[DFT-HSE06] DyO(OH) (space group P-421m) (remark: 4f levels left out): calculated direct band gap = 6.78 eV
[r²SCAN+U] RbFeO2 (rubidium ferrite) (space group I-42d): calculated density = 4.24 g/cm3, ΔE vs. competing phases = 5 meV atom⁻¹
[DFT-r2SCAN] Tl2BaO4 (space group Fd-3m): formation energy per atom = -1.39 eV/atom
[DFT-r2SCAN] Mn8Rh (space group I4/mmm): calculated density = 6.98 g/cm3
[DFT-r2SCAN] Nb2V4O13 (space group Cm): average volume per atom = 12.3 A^3/atom
[r²SCAN+rVV10] Ba3Si2As4 (space group C2/c): formation energy per atom = -1.00 eV/atom
[DFT-PBE] Ni2Mn5O12 (space group R-3): maximum on-site magnetic moment = 2.25 Bohr magnetons, magnetization = 0.33 T, min(E_non-FM) − EFM = -131 meV per magnetic atom
[r²SCANh] sulvanite-type Cu3TaSe4 (space group P-43m): calculated energy gap = 2.42 eV [lab value: band gap = 2.35 eV]
[r²SCAN+U+V (U and V by linear response)] Li4Fe3CrO8 (space group C2/m): largest atomic magnetic moment from r²SCAN+U+V = 4.03 Bohr magnetons
[DFT-r2SCAN] PbBr2 (lead(II) bromide) (space group Fm-3m): magnetic moment per atom = 0.00 μB/atom
[DFT-PBE] monoclinic LiYO2: calculated energy gap = 4.20 eV
[rev-vdW-DF2] AlSbO3 (space group R-3): calculated smallest direct bandgap minus fundamental bandgap of an isolated layer = 0.26 eV, monolayer ionization potential = 5.48 eV, vacuum level difference across the freestanding monolayer = 0.00 eV, calculated bandgap difference ΔEg (isolated layer minus bulk crystal) = 0.92 eV, 2D magnetization M2D of a freestanding layer = 0 μB per nm²
[DFT-r2SCAN] YBi3 (space group P63/mmc): average volume per atom = 30.3 A^3/atom
[r²SCAN+rVV10] K2NiAs2 (space group Cmcm) (remark: the magnetic order is undecided): magnetic moment per atom = 0.09 μB/atom
[r²SCAN+rVV10] PtAl2I2 (space group P-3m1): rigidity modulus = 11.8 GPa, elastic modulus (E) = 31.6 GPa
[DFT-PBE] D022-TiGa3 (space group I4/mmm): formation energy per atom = -0.37 eV/atom